Computed values

Crystal & Space group & Case & Theory & Remark & Result & observed \\
\hline
HRhS2 & Pmn21 & -0.8% biaxial strain in the (010) plane & HLE16 & - & calculated band gap 0.37 eV & - \\
ZnIr$_{2}$Co & P4mm, no. 99 & - & DFT-r2SCAN & - & magnetic moment 0.45 μB per atom & - \\
Ba$_{4}$SbTe$_{2}$I & Cmme, no. 67 & - & DFT-HSE06 & - & volume 44.4 Å³ per atom & - \\
Ir$_{6}$ZrHfB & F$\bar{4}$3m, no. 216 & (001) plane strained biaxially by +1.5% & DFT-PBEsol & - & density of states within about 0.2 eV of the Fermi level 0.391 states/eV per atom; energy relative to the unstrained cell 9.856 meV/atom; mean in-plane stress, positive in tension 7.408 GPa & - \\
SiO2 & Ama2 & at 16 GPa & mBJ & - & calculated smallest direct gap 9.171 eV & SiO2 (P42/mnm) at ambient pressure: optical gap 8.75 eV (single crystal, 290 K, optical absorption threshold) \\
Zn$_{3}$La$_{4}$ & R$\bar{3}$, no. 148 & - & DFT-r2SCAN & without LO-TO splitting & highest zone-center phonon 126 cm⁻¹ & - \\
VTiHf$_{2}$O$_{8}$ & Pmm2, no. 25 & [010] axis strained by +1.6%, remaining dimensions unchanged & DFT-r2SCAN & - & mean distance to the nearest neighbour 1.965 Å; shortest distance from V to its first shell of neighbours 1.873 Å; longest distance from V to its first shell of neighbours 2.005 Å & - \\
Pb$_{2}$Rh$_{3}$Ba & P6/mmm, no. 191 & - & DFT-HSE06 & - & density of states within about 0.2 eV of the Fermi level 0.263 states/eV per atom & - \\
NbCsCl$_{6}$ & F$\bar{4}$3m, no. 216 & - & DFT-HSE06 & - & Poisson's ratio (Hill average) 0.358; longitudinal speed of sound in a polycrystal 1.591 km/s; transverse speed of sound in a polycrystal 0.747 km/s; elastic Debye temperature 74.98 K & - \\
C28H16N2 & C2/c & +1.2% shear strain between [010] and [001] & HSE06+D3(BJ) & - & calculated band gap 2.17 eV & - \\
ULi$_{2}$O$_{4}$ & Cmmm, no. 65 & - & r2SCAN+D3(BJ) & - & lowest optical phonon at the zone centre (negative if imaginary) -100.2 cm⁻¹; mean electronic relative permittivity 3.699; long-wavelength refractive index (mean over directions) 1.923 & - \\
Sn$_{4}$Rh & P3$_{1}$21, no. 152 & (11$\bar{2}$0) plane strained biaxially by -1% & DFT-HSE06 & - & calculated band gap 0.00 eV & - \\
Sr2NCl & R-3m & on the lattice of Ca2NCl & DFT-r2SCAN & doubtful & hole mass (harmonic mean over directions) 2.067 m_e & - \\
PbSi$_{7}$C$_{3}$Ge$_{5}$ & R3m, no. 160 & pressure: 12 GPa & r2SCAN+SOC & - & density of states within about 0.4 eV of the Fermi level 0.103 states/eV per atom & - \\
Cs2TlCl5 & I4mm & +1.5% uniaxial strain along [110] & DFT-HSE06 & - & lattice constant a 7.945 Å; lattice constant c 9.829 Å; density 3.467 g/cm³; mean distance to the nearest neighbour 2.801 Å; shortest distance from Cl to its first shell of neighbours 2.455 Å; longest distance from Cl to its first shell of neighbours 2.564 Å & - \\
CuSiP$_{2}$ & I$\bar{4}$2d, no. 122 & -1.2% strain applied along the [100] axis & DFT-HSE06 & - & calculated band gap 0.00 eV & - \\
Pt$_{3}$Pd$_{3}$Cr$_{2}$ & Fmmm, no. 69 & FM state & N12 & doubtful: it includes the strain energy of another functional's geometry & formation energy -0.12 eV per atom & - \\
RhCo2Pt2Al5 & P4/mmm & - & HISS & doubtful; without LO-TO splitting & highest zone-center phonon 398 cm⁻¹ & - \\
Mn8P2Sb5As & Cm & - & DFT-PBEsol & - & volume 15.5 Å³ per atom & - \\
InPd$_{7}$ & I4/mmm, no. 139 & -1.5% strain applied along the [001] axis & DFT-r2SCAN & - & mean transverse strain 0.666 % & - \\
CS$_{2}$ & Cmce, no. 64 & pressure: 1.5 GPa & HSE06+D3(BJ) & doubtful: it includes the strain energy of another functional's geometry & enthalpy relative to the P42/mnm structure -20.32 meV/atom & - \\
Sn$_{4}$CuPt$_{3}$Ba$_{2}$ & P$\bar{4}$m2, no. 115 & - & HSEsol+SOC & - & volume 23.2 Å³ per atom & - \\
Zr$_{2}$Al$_{4}$C$_{5}$ & R$\bar{3}$m, no. 166 & +0.5% strain applied along the [1$\bar{1}$00] axis & DFT-r2SCAN & - & lattice constant a 3.352 Å; lattice constant c 40.97 Å; density 4.392 g/cm³; mean distance to the nearest neighbour 2.090 Å; shortest distance from Al to its first shell of neighbours 1.936 Å; longest distance from Al to its first shell of neighbours 2.157 Å & - \\
C8H20AsLiO4 & C2/c & at 3 GPa & r2SCAN+D3(BJ) & without LO-TO splitting & highest zone-center phonon 3161 cm⁻¹ & - \\